Within r²SCAN+U, Mg4Mn2TiO8 (I4/mmm) is found to have a calculated band gap of 2.1 eV.
Within PBE, Li4Rh2PbAs (I-42d) is found to have a calculated band gap of 0.0 eV.
CsCu3O2 (P-3m1) was studied in HSE06, where its calculated band gap equals 2.7 eV.
Cs2Cr3TiO12 (R32) was studied in r2SCAN, where its calculated band gap equals 2.6 eV.
Within HSE06, BiInO3 (R-3) is found to have a calculated band gap of 2.8 eV.
monoclinic Cu2SiS3 (Cc) was studied in HSE06, where its calculated band gap equals 2.5 eV. In experiments on it, the band gap is 2.56 eV (powder).
Within evGW0, IO2 (Fdd2) is found to have a calculated band gap of 3.8 eV.
Ba2AlSbO6 (P-3m1) was studied in r²SCANh, where its calculated band gap equals 5.2 eV.
K2PdP2 (Cmcm) was studied in HSEsol, where its calculated band gap equals 1.8 eV.
PbSb2O6-type SrSb2O6 was studied in DD-r²SCANH with spin-orbit coupling, where its calculated band gap equals 6.5 eV. In the lab, SrSb2O6 (P-31m) shows a band gap of 5.0 eV (powder, optical).
BaPaOF5 (C2) was studied in r2SCAN, where its calculated band gap equals 3.5 eV.
Fr2BeOs(CN)6 (Fm-3m) was studied in HSE06, where its calculated band gap equals 5.2 eV.
Within r2SCAN, Th3P2 (I41/amd) is found to have a calculated band gap of 0.0 eV.
FeAlO3 (R3c) was studied in HSE06, where its calculated band gap equals 3.9 eV.
Within r²SCAN+rVV10, Ba2Cu4O5Br2 (I4/m) is found to have a calculated band gap of 1.0 eV.
YAs2P3 (P21/m) was studied in HSE06, where its calculated band gap equals 0.5 eV.